Simulation summary

## B₂BiFO₄ [P3₂]
r2SCAN meta-GGA results
hydrostatic pressure coefficient of the energy gap: 7.2 meV/GPa
calculated band gap volume deformation potential: -0.69 eV
calculated direct band gap deformation potential ∂E_g,dir/∂ln V: -2.13 eV
bulk modulus of elasticity: 95.1 GPa

## C₄H₁₀N₈NiS₂ [C2/c]
r²SCAN+rVV10 results
hydrostatic pressure coefficient of the energy gap: 16.5 meV/GPa
calculated band gap volume deformation potential: -0.37 eV
calculated direct band gap deformation potential ∂E_g,dir/∂ln V: -0.35 eV
bulk modulus of elasticity: 22.3 GPa

## Sr2CaSbN [P4/mmm]
r²SCAN+rVV10 results
hydrostatic pressure coefficient of the energy gap: -33.3 meV/GPa
calculated band gap volume deformation potential: 1.84 eV
calculated direct band gap deformation potential ∂E_g,dir/∂ln V: 1.84 eV
bulk modulus of elasticity: 55.4 GPa

## Co₂HfSi [Cmcm]
r2SCAN meta-GGA results
hydrostatic pressure coefficient of the energy gap: -12.2 meV/GPa
calculated band gap volume deformation potential: 2.13 eV
calculated direct band gap deformation potential ∂E_g,dir/∂ln V: 2.20 eV
volume dependence of the magnetic moment, ∂ln m/∂ln V: 1.73
bulk modulus of elasticity: 175 GPa

## Br₆Rb₂S [Fm3̄m]
r²SCAN+rVV10 results
hydrostatic pressure coefficient of the energy gap: -111 meV/GPa
calculated band gap volume deformation potential: 2.04 eV
bulk modulus of elasticity: 18.3 GPa

## NaScS2 [R-3m]
r2SCAN meta-GGA results
hydrostatic pressure coefficient of the energy gap: -30.8 meV/GPa
calculated band gap volume deformation potential: 1.72 eV
calculated direct band gap deformation potential ∂E_g,dir/∂ln V: -0.24 eV
bulk modulus of elasticity: 55.7 GPa

## calcium magnesium silicide [P6̄2m]
r2SCAN meta-GGA results
hydrostatic pressure coefficient of the energy gap: -16.9 meV/GPa
calculated band gap volume deformation potential: 0.90 eV
calculated direct band gap deformation potential ∂E_g,dir/∂ln V: 0.90 eV
bulk modulus of elasticity: 53.4 GPa

## Al₃Cs₂F₁₂K [R3̄m]
r2SCAN meta-GGA results
hydrostatic pressure coefficient of the energy gap: 154 meV/GPa
calculated band gap volume deformation potential: -6.76 eV
calculated direct band gap deformation potential ∂E_g,dir/∂ln V: -6.76 eV
bulk modulus of elasticity: 43.8 GPa

## BaNiO₆Se₂ [C2/c]
r²SCAN+U results
hydrostatic pressure coefficient of the energy gap: 54.0 meV/GPa
calculated band gap volume deformation potential: -2.18 eV
calculated direct band gap deformation potential ∂E_g,dir/∂ln V: -2.72 eV
volume dependence of the magnetic moment, ∂ln m/∂ln V: -0.09
bulk modulus of elasticity: 40.4 GPa

## elpasolite AlF₆K₂Li
r2SCAN meta-GGA results
hydrostatic pressure coefficient of the energy gap: 135 meV/GPa
calculated band gap volume deformation potential: -7.77 eV
calculated direct band gap deformation potential ∂E_g,dir/∂ln V: -7.77 eV
bulk modulus of elasticity: 57.7 GPa

## SrCaS2 [P4/mmm]
r²SCAN+rVV10 results
hydrostatic pressure coefficient of the energy gap: -37.6 meV/GPa
calculated band gap volume deformation potential: 2.19 eV
calculated direct band gap deformation potential ∂E_g,dir/∂ln V: 2.19 eV
bulk modulus of elasticity: 58.2 GPa

## Zn2VWO6 [P21/c]
r²SCAN+U results
hydrostatic pressure coefficient of the energy gap: -5.1 meV/GPa
calculated band gap volume deformation potential: 1.04 eV
calculated direct band gap deformation potential ∂E_g,dir/∂ln V: -0.12 eV
volume dependence of the magnetic moment, ∂ln m/∂ln V: 0.30
bulk modulus of elasticity: 204 GPa

## HKO₆PV [Pbca]
r2SCAN meta-GGA results
hydrostatic pressure coefficient of the energy gap: 11.4 meV/GPa
calculated band gap volume deformation potential: -0.32 eV
calculated direct band gap deformation potential ∂E_g,dir/∂ln V: -0.32 eV
bulk modulus of elasticity: 28.4 GPa

## Ba₃Bi₂O₉W [P3̄c1]
r2SCAN meta-GGA results
hydrostatic pressure coefficient of the energy gap: -38.8 meV/GPa
calculated band gap volume deformation potential: 4.05 eV
calculated direct band gap deformation potential ∂E_g,dir/∂ln V: 4.05 eV
bulk modulus of elasticity: 104 GPa

## chromium nitride [Cmcm]
r2SCAN meta-GGA results
hydrostatic pressure coefficient of the energy gap: -1.1 meV/GPa
calculated band gap volume deformation potential: 0.29 eV
calculated direct band gap deformation potential ∂E_g,dir/∂ln V: 1.31 eV
volume dependence of the magnetic moment, ∂ln m/∂ln V: 0.70
bulk modulus of elasticity: 261 GPa
measured: CrN (Pnma): bulk modulus = 262 GPa (powder, 295 K, synchrotron XRD in a diamond-anvil cell)

## AgCu2TaSe4 [P-42m]
r²SCAN+rVV10 results
hydrostatic pressure coefficient of the energy gap: -30.0 meV/GPa
calculated band gap volume deformation potential: 1.02 eV
calculated direct band gap deformation potential ∂E_g,dir/∂ln V: 1.17 eV
bulk modulus of elasticity: 34.1 GPa

## CuC2N3 [Cmcm]
r²SCAN+rVV10 results
hydrostatic pressure coefficient of the energy gap: -139 meV/GPa
calculated band gap volume deformation potential: 2.59 eV
calculated direct band gap deformation potential ∂E_g,dir/∂ln V: 3.10 eV
bulk modulus of elasticity: 18.7 GPa

## GaLi₅S₄ [P2₁/m]
r2SCAN meta-GGA results
hydrostatic pressure coefficient of the energy gap: -43.3 meV/GPa
calculated band gap volume deformation potential: 1.53 eV
calculated direct band gap deformation potential ∂E_g,dir/∂ln V: -0.69 eV
bulk modulus of elasticity: 35.3 GPa

## Ga₂SSeTe [Cc]
r²SCAN+rVV10 results
hydrostatic pressure coefficient of the energy gap: 43.4 meV/GPa
calculated band gap volume deformation potential: -1.42 eV
calculated direct band gap deformation potential ∂E_g,dir/∂ln V: -1.42 eV
bulk modulus of elasticity: 32.6 GPa

## O₅Sn₂Zn [Cmcm]
r2SCAN meta-GGA results
hydrostatic pressure coefficient of the energy gap: 31.6 meV/GPa
calculated band gap volume deformation potential: -5.06 eV
calculated direct band gap deformation potential ∂E_g,dir/∂ln V: -5.35 eV
bulk modulus of elasticity: 160 GPa

## AcC₂CsO₆ [C2/c]
r2SCAN meta-GGA results
hydrostatic pressure coefficient of the energy gap: 78.7 meV/GPa
calculated band gap volume deformation potential: -3.22 eV
calculated direct band gap deformation potential ∂E_g,dir/∂ln V: -3.51 eV
bulk modulus of elasticity: 40.9 GPa

## scandium(III) telluride [Fdd2]
r²SCAN+rVV10 results
hydrostatic pressure coefficient of the energy gap: -79.2 meV/GPa
calculated band gap volume deformation potential: 2.60 eV
bulk modulus of elasticity: 32.9 GPa

## EuHfO₇Si₂ [C2]
r2SCAN meta-GGA results
hydrostatic pressure coefficient of the energy gap: 1.9 meV/GPa
calculated band gap volume deformation potential: -0.27 eV
calculated direct band gap deformation potential ∂E_g,dir/∂ln V: 0.03 eV
volume dependence of the magnetic moment, ∂ln m/∂ln V: 0.01
bulk modulus of elasticity: 139 GPa

## orthorhombic perovskite potassium niobate
r2SCAN meta-GGA results
hydrostatic pressure coefficient of the energy gap: -42.3 meV/GPa
calculated band gap volume deformation potential: 5.08 eV
calculated direct band gap deformation potential ∂E_g,dir/∂ln V: 6.02 eV
bulk modulus of elasticity: 120 GPa
measured: bulk modulus = 142 GPa (high-pressure X-ray diffraction)

## MgMn₃O₈Ti [C2/m]
r²SCAN+U results
hydrostatic pressure coefficient of the energy gap: -64.4 meV/GPa
calculated band gap volume deformation potential: 6.00 eV
calculated direct band gap deformation potential ∂E_g,dir/∂ln V: 6.05 eV
volume dependence of the magnetic moment, ∂ln m/∂ln V: 0.26
bulk modulus of elasticity: 93.2 GPa

## K4Mg3VF12 [Im-3m]
r²SCAN+U results
hydrostatic pressure coefficient of the energy gap: 32.4 meV/GPa
calculated band gap volume deformation potential: -2.52 eV
volume dependence of the magnetic moment, ∂ln m/∂ln V: 0.01
bulk modulus of elasticity: 77.9 GPa

## AuRu2O3F6 [Cm]
r2SCAN meta-GGA results
hydrostatic pressure coefficient of the energy gap: 40.2 meV/GPa
calculated band gap volume deformation potential: -1.55 eV
volume dependence of the magnetic moment, ∂ln m/∂ln V: -0.16
bulk modulus of elasticity: 38.7 GPa

## ScF3 [Pm-3m]
r2SCAN meta-GGA results
hydrostatic pressure coefficient of the energy gap: 57.1 meV/GPa
calculated band gap volume deformation potential: -5.63 eV
calculated direct band gap deformation potential ∂E_g,dir/∂ln V: -5.83 eV
bulk modulus of elasticity: 98.6 GPa
measured: bulk modulus = 61 GPa (290 K, neutron powder diffraction)

## Bi₂BrEuO₄ [P4/mmm]
r2SCAN meta-GGA results
hydrostatic pressure coefficient of the energy gap: 12.7 meV/GPa
calculated band gap volume deformation potential: -0.81 eV
calculated direct band gap deformation potential ∂E_g,dir/∂ln V: -0.83 eV
volume dependence of the magnetic moment, ∂ln m/∂ln V: 0.05
bulk modulus of elasticity: 64.0 GPa

## GaInMg₃O₆ [R3m]
r2SCAN meta-GGA results
hydrostatic pressure coefficient of the energy gap: 27.3 meV/GPa
calculated band gap volume deformation potential: -4.09 eV
calculated direct band gap deformation potential ∂E_g,dir/∂ln V: -3.72 eV
bulk modulus of elasticity: 150 GPa

## H₁₂Ir₂Sr₃ [P3̄m1]
r2SCAN meta-GGA results
hydrostatic pressure coefficient of the energy gap: 9.8 meV/GPa
calculated band gap volume deformation potential: -0.43 eV
calculated direct band gap deformation potential ∂E_g,dir/∂ln V: -0.91 eV
bulk modulus of elasticity: 43.9 GPa

## FeNi₂O₆Ta [R3]
r²SCAN+U results
hydrostatic pressure coefficient of the energy gap: -1.6 meV/GPa
calculated band gap volume deformation potential: 0.33 eV
calculated direct band gap deformation potential ∂E_g,dir/∂ln V: 0.25 eV
volume dependence of the magnetic moment, ∂ln m/∂ln V: 0.08
bulk modulus of elasticity: 200 GPa